Simulation summary

Formula; Space group; System; experiment; Method; Average volume per atom [Å³/atom]
CsK2BiO4; I-42m; at 5 GPa; -; PET-OMAD-S (machine-learned potential); 19.4
potassium hexafluorobismuthate(V); P312; -; KBiF6 (P-4c2): volume 17.33 Å³/atom (diffraction); PET-MAD-S 1.6 (machine-learned potential); 19.9
Ti4NbWAl6; C2/m; -; -; HISS; 15.8
Co2AgAl; P3m1; +2% uniaxial strain along [1-100]; -; DFT-PBEsol; 13.2
Zr5Ta; P-62m; -; -; DFT (LDA); 20.9
Rb2K2Sr3CaP4; Fmm2; -; -; DFT-PBEsol; 34.6
Mg2TeSe; P4/mmm; -; -; PET-MAD-S 1.6 (machine-learned potential); 23.5
D03 Fe3Ge; -; +1% biaxial strain in the (110) plane; unstrained Fe3Ge (P63/mmc): volume 12.21 Å³/atom (diffraction); MACE-MPA-0 (machine-learned potential); 12.1
FrNa2AsS4; I-42m; +0.75% biaxial strain in the (100) plane; -; DFT (r2SCAN); 29.5
Pt4Pd3Au5; Cm; -; -; PET-OMAD-S (machine-learned potential); 15.6
ZrTi2TaGe2; P4mm; -; -; AM05; 16.6
CdZn3S2Se2; Amm2; -; -; MACE-MPA-0 (machine-learned potential); 23.4
Pb5S2Se3; I4/mmm; -1.5% biaxial strain in the (001) plane; -; PET-OMAD-S (machine-learned potential); 26.6
Ga2GeTe; I-42d; +1% biaxial strain in the (001) plane; -; PET-OMat-S (machine-learned potential); 28.1
Sr2CdI6; P-31m; at 1.5 GPa; -; rVV10; 39.3
Au2HgGeTe4; I-42m; -; -; MACE-MPA-0 (machine-learned potential); 33.1
Ag2ZnGa; I-4m2; -; -; DFT (r2SCAN); 16.2
Ba2Mg4Se5S; C2; -; -; rMS-RPBEl; 26.7
Y4ZnGe3; P4/mmm; -; -; BLYP; 23.9
alpha-TiCr2; -; -3% biaxial strain in the (001) plane; unstrained TiCr2 (P63/mmc): volume 14.05 Å³/atom (diffraction); MACE-MPA-0 (machine-learned potential); 13.3
KZnSb; P63/mmc; -; volume 31.24 Å³/atom (diffraction); hybrid DFT (HSE06); 31.8
Cd2SnGeP4; I-4; -; -; hybrid DFT (HSE06); 24.0
CuAgHgSnSe4; I-4; -; -; SG4; 25.7
hexagonal rhodium monoboride; -; -; -; PET-OMat-S (machine-learned potential); 10.2